Computed values

CaPbZr2O6 (P4/mmm, #123) was studied in LDA, where its formation energy equals -3.16 eV/atom.

Within SevenNet-l3i5+D3(BJ) (machine-learned potential), BiSbS3 (R3m, #160) is found to have a K0 of 42 GPa.

Within LDA, W2Sn2SSe7 (Pm) is found to have a D(E) averaged from about 0.4 eV below to about 0.4 eV above EF of 0.261 states/eV per atom.

Within MEAM (force field), PtNi3 (C2/m, #12) (under uniaxial strain of +2% in the [010] direction) is found to have a volume of 12.2 Å³ per atom.

Within PBEsol, Mo2Ni3P (P6_3/mmc, #194) (-2.25% (10-10) biaxial strain) is found to have a D(E) averaged from about 0.4 eV below to about 0.4 eV above EF of 0.813 states/eV per atom and an elastic strain energy of 21.07 meV/atom.

MgCoAsCl (P3m1) was studied in PBEsol, where its net spin moment equals 0.46 μ_B/atom.

ordered AuAlSe1.5Te0.5 (C2, #5) was studied in HSE06, where its computed E_gap equals 1.72 eV.

Within TASK, GaB2N2P (P3m1, #156) (under 15 GPa pressure) is found to have a directional harmonic mean hole mass ⟨1/mh*⟩⁻¹ of 0.316 m_0.

Within GFN1-xTB (tight binding), SnSi11 (R3) is found to have a softest optical mode frequency at q = 0 (negative if unstable) of 72.28 cm^-1.

Within PET-OMat-S (machine-learned potential), In5GaN6 (P3m1, #156) (+3% (0001) biaxial strain) is found to have a volume of 16.0 Å³ per atom.

As measured, unstrained CoSi2 (Fm-3m) has a volume of 12.87 Å³/atom (diffraction). fluorite-type CoSi2 (Fm-3m) (-1% biaxial strain in the (001) plane) was studied in GFN1-xTB (tight binding), where its volume equals 13.6 Å³ per atom.

calcium hydride fluoride (CaHF) (F-43m, #216) (using the CdHF cell parameters) was studied in PBE+rVV10L, where its computed E_gap equals 4.67 eV.

Within PBE, Hg (P6/mmm) is found to have a D(E) averaged from about 0.4 eV below to about 0.4 eV above EF of 0.181 states/eV per atom.

HfGeO4 (Cmmm) was studied in PBEsol, where its CBM effective mass equals 0.34 m_0.

AgAlPCl (R3m, #160) was studied in vdW-DF-cx (remark: without LO-TO splitting), where its top zone-centre optical mode equals 398 cm^-1.

Within PBEsol, InAuO (P4/mmm, #123) (remark: without LO-TO splitting) is found to have a top zone-centre optical mode of 273 cm^-1.

MnFePd6 (P4/mmm, #123) (using the MnFeNi6 cell parameters) was studied in PBEsol, where its average nearest-neighbor distance ⟨dNN⟩ equals 2.468 angstrom and its mean bond length between the Pd site and its 12 nearest neighbours equals 2.475 angstrom.

Within PBEsol, PdNiZn2 (P4/mmm) (+1.6% uniaxial strain along [110]) is found to have a D(E) averaged from about 0.2 eV below to about 0.2 eV above EF of 0.391 states/eV per atom and a mean Fermi speed of 6.070 10⁵ m/s.

NaMn6TlO12 (P2) was studied in PBE+U, where its volume equals 14.4 Å³ per atom.

Ni3Fe (R-3m, #166) (+0.5% (11-20) biaxial strain) was studied in EAM (force field), where its elastic strain energy equals 0.740 meV/atom and its average of the two in-plane principal stresses (tension taken as positive) equals 2.196 GPa.

Within PBE, NiPdRh4S8 (F-43m) (at 1.5 GPa) is found to have a unit cell dimension a of 9.806 angstrom, a crystal density of 5.870 g/cm³, an average nearest-neighbor distance ⟨dNN⟩ of 2.292 angstrom, a distance from rhodium to the closest atom in its first coordination shell of 2.360 angstrom, a largest Rh–ligand distance in the first coordination shell of 2.387 angstrom and a volumetric strain of -1.220 %.

Hf3SiO8 (R-3) was studied in HSE06@PBE, where its computed minimum vertical band gap equals 6.053 eV.

MgZn4S4Se (R3m) (+1.5% uniaxial strain along [1-100], other dimensions held) was studied in LDA, where its computed minimum vertical band gap equals 1.546 eV.

Within vdW-DF-cx, elpasolite CLLC (+2.25% shear deformation between [001] and [110]) (remark: doubtful) is found to have a directional harmonic mean hole mass ⟨1/mh*⟩⁻¹ of 1.799 m_0.